RbCs2OCl [P4/mbm, No. 127]; DFT-LDA; ΔHf -1.57 eV/atom
gray As [R-3m]; DFT (PBEsol) (remark: without LO-TO splitting); highest optical phonon frequency at Γ 229 1/cm; vs expt.: highest zone-centre phonon 256 cm⁻¹ (at room temperature, by Raman spectroscopy, on a single crystal)
Ni2Si3 [P6_3/mmc, No. 194], at the lattice parameters of Pt2Si3; HSE06 hybrid DFT (remark: without LO-TO splitting); highest optical phonon frequency at Γ 269 1/cm
MgRhCuGa [F-43m]; HSE12s; DOS near EF (about ±0.2 eV) 0.347 states/eV per atom; mean magnitude of the group velocity on the Fermi surface 9.303 10⁵ m/s; Hill-averaged shear modulus GH 38.50 GPa; VRH Young's modulus 105.0 GPa; elastic tensor component C11 145.5 GPa; elastic tensor component C12 119.8 GPa
DyIrSi3 [I4mm, No. 107], under uniaxial strain of +2% in the [100] direction, other dimensions fixed; MVS (remark: doubtful: the cells may be in different spin or electronic states, so their differences needn't come from the stated change); magnetic moment per atom 0.95 μB per atom
CoPt2NiAl4 [Cmmm, No. 65]; PET-OMat-S (machine-learned potential); ΔHf -0.78 eV/atom
AuAlS2 [C2/c, No. 15], (001) biaxial strain, ε = +0.75%; HSE06 hybrid DFT; theoretical minimum direct band gap 2.075 eV
HfO2 [C2/m]; r2SCAN meta-GGA; mean interatomic distance between hafnium and its 6 nearest neighbouring atoms 2.089 Å
TaNbSi2C4 [P3m1]; HSE06 hybrid DFT; theoretical energy gap 0.00 eV
MgTaAu2 [I4/mmm, No. 139]; DFT (PBEsol); resistivity ρ at 300 K 36.1 uOhm cm
Ag2NiCu [P4/mmm, No. 123]; rMS-RPBEl; DOS near EF (about ±0.2 eV) 0.568 states/eV per atom; mean magnitude of the group velocity on the Fermi surface 5.182 10⁵ m/s
Lu2WO6 [I-42m, No. 121]; DFT (PBEsol); Hill-averaged shear modulus GH 47.24 GPa; VRH Young's modulus 127.6 GPa; elastic tensor component C11 177.9 GPa; elastic tensor component C12 127.4 GPa; elastic tensor component C13 111.1 GPa
KInF2Cl2 [P4/mmm, No. 123]; mBJ; threshold energy for strong absorption (10 per micrometer) 7.097 eV; optical reflectance for 589 nm light 3.441 %; optical constant n at 589 nm 1.456; k at 589 nm 0.000; optical constant n at 193 nm 1.679; k at 193 nm 0.051
V4MoAl [P4/mmm, No. 123], 2 GPa; MACE-MPA-0 (machine-learned potential) (remark: without LO-TO splitting); highest optical phonon frequency at Γ 341 1/cm
CrB-type yttrium monosilicide, uniaxial strain ε = -0.8% along [100]; AM05; DOS near EF (about ±0.2 eV) 0.548 states/eV per atom; mean magnitude of the group velocity on the Fermi surface 4.266 10⁵ m/s
MgV2O6 [C2/m], -2.4% uniaxial strain along [100]; evGW0@r2SCAN (remark: doubtful: a label or description may not fit the structure that was computed); theoretical minimum direct band gap 5.530 eV
MgZnO2 [R-3m, No. 166]; vdW-DF2; V/N 10.3 Å^3/atom
ZrHf2SSe5 [P3m1, No. 156], 1.5 GPa; r2SCAN+rVV10; V/N 23.9 Å^3/atom
ScTiRu [P-62m, No. 189]; DFT (PBEsol) (remark: doubtful); resistivity ρ at 300 K 203.8 uOhm cm
2H-elemental silicon, (0001) biaxial strain, ε = -1.5%; DFT (PBEsol); V/N 19.6 Å^3/atom; vs expt.: unstrained Si (Fd-3m): volume 20.02 Å³/atom (diffraction)
Ta2V3Mn [R-3m, No. 166]; r2SCAN meta-GGA; ΔHf -0.19 eV/atom
ZnTi5 [P-6m2, No. 187], at the lattice parameters of MgTi5; r2SCAN meta-GGA; mean nearest-neighbor separation 2.889 Å; average nearest-neighbor distance at the 12-coordinate Zn site 2.948 Å
LaAlGe2 [P-3m1, No. 164]; DFT (PBEsol); elastic tensor component C33 116.6 GPa; elastic tensor component C44 49.15 GPa; Poisson's ratio (Hill) 0.330; longitudinal wave velocity of the polycrystalline aggregate 4.368 km/s; polycrystalline shear wave velocity 2.201 km/s; ΘD (elastic) 260.7 K
Nb2MoAl [P4_2/mmc, No. 131]; r2SCAN meta-GGA; V/N 16.6 Å^3/atom
MoPt3 [P4/mmm]; DFT (PBEsol); DOS near EF (about ±0.2 eV) 0.777 states/eV per atom; mean magnitude of the group velocity on the Fermi surface 5.224 10⁵ m/s; unscreened plasma energy averaged over polarisation directions 6.972 eV; ab-plane unscreened plasma frequency 7.689 eV; unscreened plasma frequency along c 5.252 eV; direction-averaged ρλ 6.503 10⁻¹⁶ Ω m²
SrOsRuO6 [P312]; MACE-MPA-0 (machine-learned potential); polycrystalline shear wave velocity 2.295 km/s; ΘD (elastic) 313.2 K
elemental iodine [P2/c, No. 13], (001) biaxial strain, ε = +2%; DFT-LDA; lowest zone-center optical phonon frequency (negative if imaginary) 39.98 1/cm
Zr3Si3N8 [R-3m]; HSE06 hybrid DFT; crystallographic density Dx 5.163 g/cc; mean nearest-neighbor separation 1.967 Å; a-axis lattice constant 5.884 Å; lattice constant c 15.12 Å; mean interatomic distance between silicon and its 4 nearest neighbouring atoms 1.936 Å; mean interatomic distance between zirconium and its 4 nearest neighbouring atoms 2.087 Å
BaLuPd2Ga2 [P-3m1]; HSE06 hybrid DFT; theoretical energy gap 0.00 eV
CsRbS2 [Imm2, No. 44]; HSE06 hybrid DFT; ΔHf -1.01 eV/atom
In2O3 [R3m]; DFT-LDA; V/N 13.2 Å^3/atom; vs expt.: In2O3 (R-3c): volume 12.61 Å³/atom (diffraction)
Sr2Cu2HfSe5 [C2/m, No. 12]; PET-MAD-S 1.6 (machine-learned potential); V/N 23.5 Å^3/atom